First-principles data

1. cubic HgFeAl4Se8 [No. 216]: HSE calculated band gap 1.96 eV
2. Mg6GeZnSe8 [C2/m]: MACE-MPA-0 (machine-learned potential) bulk modulus K 63 GPa
3. RuCoPtSi6 [Imm2], +0.5% biaxial strain in the (100) plane: CHGNet 0.3.0 (machine-learned potential) (remark: doubtful: it relaxed to a cell whose proportions differ from the given one's by over 8%) volume per atom 14.5 Å^3/atom
4. orthorhombic PbZrO3 [No. 38], (010)-plane biaxial strain: +1.6%: GGA-PBE calculated E_g (direct) 2.909 eV
5. hexagonal CdSnO2 [No. 187]: LDA calculated band gap 0.00 eV
6. hexagonal Pd2Pt2GeSi [No. 187]: GGA-PBEsol volumetric mass density 13.50 g/cm3, mean nearest-neighbour (NN) spacing 2.545 Å, unit cell dimension a 4.239 Å, cell length c 5.564 Å, average of the 14 shortest interatomic distances from the Pt site 2.810 Å
7. ZrTiNb2N4 [C2/m], -1% uniaxial strain along [100]: GGA-PBE volume per atom 10.8 Å^3/atom
8. cubic KNaSe [No. 216]: r²SCAN volume per atom 32.4 Å^3/atom [lab value: KNaSe (Pnma): volume = 28.00 Å³/atom (diffraction)]
9. ZrSiC2 [P3m1]: PET-MAD-S 1.6 (machine-learned potential) (remark: without LO-TO splitting) highest-frequency Γ mode without LO–TO splitting 890 cm^-1
10. ScAlO3 [R32], +1% biaxial strain in the (0001) plane: rigid-ion Morse (force field) strain energy 2.742 meV/atom, half-trace of the in-plane stress tensor (compression negative) 4.308 GPa
11. tetragonal In2GaPSb2 [No. 119], -2% strain applied along the [001] axis: revTPSS volume per atom 29.6 Å^3/atom
12. NaNCO [R3m]: LDA electron band mass 0.65 mₑ
13. ordered GeS0.5Se0.5, two-dimensional (2D) nanosheet, in-plane strain: +4%, biaxial: GGA-PBEsol strain energy 21.48 meV/atom, avg. in-plane σ_2D (tension > 0) 2.090 N/m
14. fcc Cu: GGA-PBE volumetric mass density 8.747 g/cm3, mean nearest-neighbour (NN) spacing 2.574 Å, unit cell dimension a 3.641 Å, shortest Cu–X distance (X any atom) 2.574 Å [lab value: density = 8.96 g/cm³ (fc cubic, 293 K), a = 3.615 Å (ccp)]
15. CaZrSi2 [Amm2], on the lattice of SrZrSi2: GGA-PBEsol calculated band gap 0.00 eV
16. trigonal CrWN2 [No. 164]: MACE-MPA-0 (machine-learned potential) volume per atom 9.2 Å^3/atom
17. Mn2AlB2 MAB phase, +2.4% strain applied along the [100] axis: CHGNet 0.3.0 (machine-learned potential) volume per atom 9.3 Å^3/atom [lab value: unstrained Mn2AlB2 (Cmmm): volume = 9.35 Å³/atom (diffraction)]
18. Al8P3As5 [R3m]: RPBE volume per atom 23.2 Å^3/atom
19. GeSb2Se2Te2, two-dimensional (2D) nanosheet, in-plane strain: +1.2%, biaxial: GGA-PBEsol mean nearest-neighbour (NN) spacing 2.850 Å, out-of-plane distance between the outermost atoms 10.49 Å, shortest Ge–X distance (X in the first shell) 2.648 Å, distance from Ge to its farthest first-shell neighbor 2.648 Å
20. zinc-blende GaP [F-43m]: GGA-PBEsol Poisson's ratio (Voigt–Reuss–Hill average) 0.241, empirical-model Hv 8.084 GPa, polycrystalline longitudinal sound velocity 6.136 km s⁻¹, S-wave velocity of the polycrystalline material 3.585 km s⁻¹, Debye temperature derived from elastic moduli 435.6 K [lab value: Poisson's ratio = 0.307 (zincblende), Knoop hardness = 950 kgf/mm² (zinc-blende), longitudinal speed of sound = 6.3 km/s, transverse speed of sound = 3.75 km/s, Debye temperature = 445 K (cubic, 300 K)]
21. trigonal MgIn2HfO6 [No. 164]: r²SCAN electron band mass 0.33 mₑ
22. cubic AgCuCoSn [No. 216], pressure: 7.5 GPa: GGA-PBEsol average DOS within approximately ±0.2 eV of the Fermi level 0.696 states/eV per atom, avg. Fermi velocity v_F 4.778 10⁵ m/s
23. hcp Al [No. 194], (0001)-plane biaxial strain: +0.5%: GGA-PBEsol min. optical phonon freq. at Γ (imag. as negative) 141.6 cm^-1
24. rutile TiO2 [No. 136]: r²SCAN ΔH_f -3.32 eV per atom [lab value: formation enthalpy = -945 kJ/mol, or -3.26 eV/atom (rutile, 298 K)]